Simulation summary

PBE gives Fe3CoPtNi (P3m1) a magnetic moment of 1.74 μ_B/atom.
PBE predicts that Ni3Pd2Co (Amm2) (-3.6% isotropic strain within the (001) plane) has a magnetic moment of 0.72 μ_B/atom.
WC gives NiPtFe2 (P2/m) (-1.5% [010] uniaxial strain) a magnetic moment of 1.62 μ_B/atom.
PBEsol gives Co4B3 (C2/c) (+3% strain along the [010] axis, no transverse cell relaxation) a magnetic moment of 0.15 μ_B/atom.
PBE predicts that BiNiGd (F-43m) has a magnetic moment of 2.33 μ_B/atom.
PBE+U predicts that Mn2Ba5SbO10 (I4/mmm) has a magnetic moment of 0.40 μ_B/atom.
r2SCAN gives CrFeSiGe (P21) a magnetic moment of 0.85 μ_B/atom.
PBE+U gives Fe10W2Eu (Immm) a magnetic moment of 0.88 μ_B/atom.
PBEsol predicts that FeLiSb (P4/nmm) has a magnetic moment of 0.71 μ_B/atom.
r2SCAN+rVV10 gives ZrCr2CN2 (I4mm) (-1.2% isotropic strain within the (001) plane) a magnetic moment of 0.87 μ_B/atom.
PBEsol predicts that Fe2PCl (P-4m2) has a magnetic moment of 1.05 μ_B/atom.
r2SCAN+rVV10 predicts that ferrous chloride (R-3m) has a magnetic moment of 1.33 μ_B/atom. Experiment gives it a saturation moment per atom of 1.467 μB (single crystal, in a saturating field, 4.2 K, saturation magnetisation above the metamagnetic transition).
PBE predicts that AgAu4Fe5 (Imma) has a magnetic moment of 1.47 μ_B/atom.
PBEsol predicts that MnFe2PdB2 (Cmm2) (+2% biaxial strain in the (100) plane) has a magnetic moment of 0.84 μ_B/atom.
PBEsol predicts that FeAgK2F6 (Fm-3m) (remark: not the ground state) has a magnetic moment of 0.50 μ_B/atom.
LAK gives RuNiCo2 (P4/mmm) a magnetic moment of 1.64 μ_B/atom.
PBEsol predicts that Sr2FeVO6 (P4/mmm) (on the lattice of Ca2FeVO6) has a magnetic moment of 0.26 μ_B/atom.
PBEsol predicts that TlMnF4 (P-43m) has a magnetic moment of 0.00 μ_B/atom.
PBEsol predicts that Cr2Ti4CN (P-3m1) has a magnetic moment of 0.50 μ_B/atom.
rev-vdW-DF2 predicts that NbFeSe4 (P2/m) has a magnetic moment of 0.13 μ_B/atom.
LDA predicts that Ge2Ni2O5 (P-3m1) has a magnetic moment of 0.24 μ_B/atom.
r2SCAN+rVV10 predicts that dysprosium aluminate (R-3c) has a magnetic moment of 1.00 μ_B/atom.
PBE gives TiV2NbO8 (Cmmm) (-1.5% uniaxial strain along [100], other dimensions held) a magnetic moment of 0.25 μ_B/atom.
r2SCAN gives GaFeMg2O5 (Ima2) a magnetic moment of 0.00 μ_B/atom.
PBE+U predicts that Mn3Eu2O5 (Immm) has a magnetic moment of 0.00 μ_B/atom.
revPBE gives PdNi (Pmmn) (spins alternating (110) planes) a magnetic moment of 0.00 μ_B/atom.
PBE+U gives Co3Li3TeO8 (C2/m) a magnetic moment of 0.13 μ_B/atom.
PBEsol predicts that VLiH4 (I41md) (remark: not the ground state) has a magnetic moment of 0.33 μ_B/atom.
PBE gives PtFeMn (I4mm) a magnetic moment of 0.00 μ_B/atom.
PBE gives V3Se4 (C2/m) (+2% isotropic strain within the (001) plane) a magnetic moment of 0.29 μ_B/atom.
optB86b-vdW gives a two-dimensional (2D) nanosheet of manganese phosphorus trisulfide (using the MnPSe3 cell parameters) a magnetic moment of 1.00 μ_B/atom.
r2SCAN gives L11 CuNi a magnetic moment of 0.23 μ_B/atom.